First-principles data

| formula | symmetry | method | remark | result | expt. |
|---|---|---|---|---|---|
| paraelectric SbSI | - | BEEF-vdW | - | formation energy -0.33 eV per atom | SbSI (phase not stated): formation enthalpy = -25.4 kcal/mol (vapour pressure measurement) |
| zinc-blende AlAs | #216 | r²SCAN+rVV10 | - | formation energy -0.61 eV per atom | formation enthalpy = -27.8 kcal/mol, or -0.603 eV/atom (298 K) |
| rock-salt HfC | Fm-3m | PBE0 | - | bulk modulus 248 GPa | bulk modulus = 241 GPa (298 K) |
| alpha-GaTe | - | r²SCAN | - | volume 32.1 Å³ per atom | volume = 29.94 Å³/atom (diffraction) |
| chalcopyrite CuGaS2 | - | LAK | - | lattice constant a 5.416 Å; lattice constant c 10.634 Å | a = 5.36, c = 10.49 Å (tetragonal) |
| B2 LuIr | Pm-3m | BEEF-vdW | - | net magnetic moment 0.00 μB per atom | - |
| B2 YRh | #221 | vdW-DF-cx | - | formation energy -0.84 eV per atom | formation enthalpy = -152 kJ/mol (298 K, high temperature calorimetry) |
| Heusler Co2MnGe | - | vdW-DF-cx | - | lattice constant a 5.665 Å | a = 5.74 Å (L2_1 Heusler) |
| cubic perovskite SrTiO3 | - | r²SCAN0 | the highest polar mode's | TO phonon at Γ 552 cm⁻¹ | - |
| Sc5Ga3 | #193 | vdW-DF3-opt2 | - | net magnetic moment 0.00 μB per atom | - |
| TmPO4 | #141 | PBE+D3 | - | bulk modulus 154 GPa | bulk modulus = 135 GPa (zircon, high-pressure powder XRD) |
| CoCr2O4 spinel | - | GGA-PBE | - | calculated least direct gap 0.62 eV | band gap = 2.5 eV (single crystal, 10 K, optical conductivity onset from reflectivity) |